Ta2WMn (Pmma)
functional: BEEF-vdW
volume: 15.9 Å³/atom

Ba2AuS2Br (R-3m)
functional: r2SCAN
volume: 37.9 Å³/atom

TaN (I41md)
functional: PBEsol
volume: 10.6 Å³/atom
expt.: TaN (P6/mmm): volume 11.31 Å³/atom (diffraction)

TiNbMo2 (Fm-3m)
functional: PBEsol
volume: 15.8 Å³/atom

TiPtNiZn (I-4m2)
functional: r2SCAN+rVV10
volume: 13.4 Å³/atom

RhPt3Sb8 (R-3)
functional: PBEsol
volume: 22.3 Å³/atom

In4Ga2ScAlO12 (P1)
functional: PBEsol
remark: doubtful: it relaxed to a cell whose proportions differ from the given one's by over 8%
volume: 12.1 Å³/atom

Ca2LaYAl4Si4 (C2/m)
functional: HSE06
volume: 21.9 Å³/atom